We ran PBEsol on trigonal AgOSSc (No. 156) and found that its formation energy per atom is -1.52 eV per atom. When trigonal AlIn2Sb3 (No. 156) (+1% uniaxial strain along [11-20]) is calculated with PBE, the volume per atom is 34.8 Å3/atom. We ran r2SCAN on orthorhombic S6SeZn7 (No. 44) (-1.5% biaxial strain in the (001) plane, other dimensions held) and found that its theoretical smallest valence-to-conduction band gap at the same k-point is 2.503 eV. We ran PBEsol on monoclinic ordered In0.125Al0.875N (No. 8) and found that its theoretical bandgap is 2.59 eV. We ran PBE+D3(BJ) on trigonal MoSSe (No. 156) and found that its theoretical bandgap is 0.61 eV. As measured, MoSSe (P3m1) has an optical gap of 1.78 eV (film, 1 layer, 0 K, photoluminescence of the neutral exciton). We ran MACE-MPA-0 (machine-learned potential) on SiGe (I-4m2) (+3% uniaxial strain along [110]) and found that its volume per atom is 21.9 Å3/atom. We ran rSCAN on a nanosheet of ReS4V (on the lattice of MoReS4) and found that its electron affinity χ is 4.99 eV. When tetragonal CaGe2Pd2 (No. 139) is calculated with r2SCAN, the unit-cell edge length a is 4.289 Å, the unit cell dimension c is 10.20 Å, the mass per unit volume is 7.050 g/cm3, the mean distance to the closest neighbouring atom is 2.660 Å, the minimum first-shell coordination distance d_min of Ge is 2.505 Å and the longest Ge–neighbour distance in the first coordination sphere is 2.509 Å. Experiment gives it a = 4.322, c = 9.967 Å (ThCr2Si2-type tetragonal, 300 K, powder XRD). We ran r2SCAN on orthorhombic HfPtSi2 (No. 31) (+3% biaxial strain in the (100) plane) and found that its density of states within about 0.2 eV of the Fermi energy is 0.254 states/eV per atom. We ran r2SCAN on CuGaSSe (Cc) (-2.4% biaxial strain in the (100) plane) and found that its conduction-band effective mass is 0.11 m_0. When orthorhombic ordered In0.5Ga0.5N (No. 46) is calculated with PBE, the mass per unit volume is 6.363 g/cm3, the mean distance to the closest neighbouring atom is 2.023 Å, the unit-cell edge length a is 6.795 Å, the cell length b is 6.811 Å and the unit cell dimension c is 9.589 Å. When zinc telluride (ZnTe) is calculated with LDA, the volume per atom is 27.3 Å3/atom. In the lab, it shows a volume of 28.08 Å³/atom (diffraction). We ran PBE+D3 on trigonal ordered Cd0.25Zn0.75Se (No. 156) (remark: doubtful: it includes the strain energy of another functional's geometry) and found that its formation energy per atom is -0.66 eV per atom. We ran LDA on rhombohedral Bi2FeMnO6 (No. 146) (+3% biaxial strain in the (0001) plane, other dimensions held) and found that its theoretical bandgap is 0.00 eV. We ran LDA on rhombohedral AgZn (No. 166) and found that its volume per atom is 14.6 Å3/atom. In the lab, AgZn (Pm-3m) shows a volume of 15.72 Å³/atom (diffraction). We ran PBEsol on orthorhombic CuNi (No. 65) and found that its mass per unit volume is 9.383 g/cm3, its mean distance to the closest neighbouring atom is 2.417 Å, its unit-cell edge length a is 2.574 Å, its cell length b is 4.092 Å, its unit cell dimension c is 4.107 Å and its shortest interatomic distance involving Ni is 2.417 Å.